Calculated properties

With r²SCANh, we obtain for trigonal ZrSeS in #156 a calculated minimum vertical gap between the valence and conduction bands of 2.12 eV, a calculated band gap with SOC of 1.39 eV, a density of 4.41 g/cm^3 and an E_compound − E_competing phases of 0 meV per atom. In experiments on ZrSeS (P-3m1), the band gap is 1.46 eV (single crystal, n-type, approximate).

With DFT-HSE06, we obtain for monoclinic CuAlTeS in #9 a calculated minimum vertical gap between the valence and conduction bands of 2.49 eV and a calculated band gap with SOC of 2.43 eV.

Calculations on Sr2MgIrO6 in I4/m with DFT-HSE06 yield a calculated minimum vertical gap between the valence and conduction bands of 1.77 eV.

With DFT-r2SCAN, we obtain for orthorhombic Sr3SnOS4 in #36 a calculated minimum vertical gap between the valence and conduction bands of 2.71 eV.

Calculations on monoclinic silver chromium fluoride AgCrF7 in #12 with r²SCAN+U+rVV10 yield a calculated minimum vertical gap between the valence and conduction bands of 0.50 eV.

Calculations on defect chalcopyrite CdAl2S4 in I-4 with r²SCANh yield a calculated minimum vertical gap between the valence and conduction bands of 4.10 eV, a calculated band gap with SOC of 4.02 eV, a density of 3.08 g/cm^3 and an E_compound − E_competing phases of -43 meV per atom. Measurements on it find a band gap of 3.82 eV (single crystal, 295 K, transmittance and reflectance), a band gap of 4.2 eV (tetragonal, approximate) and a density of 3.04 g/cm³ (defect chalcopyrite, 298 K).

Calculations on trigonal yttrium bismuth indium oxide YBiIn2O6 in #143 with r²SCAN+rVV10 yield a calculated minimum vertical gap between the valence and conduction bands of 2.45 eV.

Calculations on PdGeO3 in R-3 (no spin) with DFT-r2SCAN yield a calculated minimum vertical gap between the valence and conduction bands of 1.31 eV.

Calculations on tetragonal Li2CdSiTe4 in #82 with r²SCAN+rVV10 yield a calculated minimum vertical gap between the valence and conduction bands of 2.08 eV.

Calculations on orthorhombic LiCu3SiTe4 in #17 with HSEsol yield a calculated minimum vertical gap between the valence and conduction bands of 0.43 eV and a density of 5.84 g/cm^3.

With DFT-r2SCAN, we obtain for rhombohedral ZrGe2N4 in #148 a calculated minimum vertical gap between the valence and conduction bands of 3.01 eV.

With DFT-HSE06, we obtain for rhombohedral Cd4MnFe4Al6S20 in #166 a calculated minimum vertical gap between the valence and conduction bands of 1.09 eV.